Simulation summary

Compound & Space group & Functional & Mean atomic volume [A^3/atom] & measured \\
\hline
PoO2 & Fm-3m & r2SCAN & 14 & volume = 15.33 Å³/atom (diffraction) \\
CsBaLaWO6 & R3, No. 146 & r2SCAN & 16 & - \\